- SnPb2Se3 (space group P-3m1): vdW-DF-C09 (remark: doubtful: the gap is so narrow that the bands may be crossed or inverted) calculated E_g 0.12 eV; vs experiment: SnPb2Se3 (alloy, Fm-3m): band gap 0.1 eV (film, doped, 2 K, infrared Landau-level magneto-spectroscopy)